| formula | space group | system | method | remark | result | experimental value |
|---|---|---|---|---|---|---|
| alpha-Sn | Fd-3m, No. 227 | - | r2SCAN+rVV10 | without LO-TO splitting | highest zone-center phonon 194 cm⁻¹ | Sn (diamond cubic (alpha-Sn), Fd-3m): highest zone-centre phonon = 198 cm⁻¹ (film, 300 K, Raman spectroscopy) |
| AlB2GaN6Sc2 | Cm, No. 8 | +2% axial strain in the [100] direction | PBE | - | longest distance from Sc to its first shell of neighbours 2.594 Å; mean transverse strain -0.469 % | - |
| Ag2F5Li3 | Immm, No. 71 | (001) in-plane biaxial strain of -1.6% | PET-MAD-S 1.6 (machine-learned potential) | - | volume 10.4 Å³ per atom | - |
| NiPd4Pt3Si8 | Pm, No. 6 | pressure: 6 GPa | LDA | - | calculated band gap 0.00 eV | - |
| CaCl4Mg | - | ultrathin sheet | PBE | - | electron affinity 2.58 eV | - |
| rhombohedral Sb | - | +2.25% [0001]/[1-100] shear strain | PBEsol | - | energy relative to the unstrained cell 1.927 meV/atom; shear stress 0.924 GPa | - |
| AlBiLa2O6 | Fm-3m, No. 225 | - | r²SCAN | - | volume 13.7 Å³ per atom | - |
| O4TaV | I4_1md, No. 109 | - | r²SCAN | - | largest spin moment on one atom 1.860 μB | - |